Simulation summary

Calculations on TaMoN2 (Imm2) (+2.4% uniaxial strain along [010]) with GGA-PBEsol yield an average volume per atom of 10.3 Å³ per atom.
Calculations on Rb₂MoO₄ (C2/m) ([100] axis strained uniaxially by +2.25%) with PET-OMAD-S (machine-learned potential) yield an average volume per atom of 20.2 Å³ per atom. Experimentally, unstrained Rb2MoO4 (C2/m) has a volume of 20.24 Å³/atom (diffraction).
With MS2, we obtain for Cr₃Si (Fm-3m) ((110) biaxial strain, ε = +1%) (remark: doubtful) an average volume per atom of 11.8 Å³ per atom. Experiment gives unstrained Cr3Si (Pm-3n) a volume of 11.81 Å³/atom (diffraction).
Calculations on InAlSb₂ (R3m) with r²SCAN yield an average volume per atom of 32.3 Å³ per atom.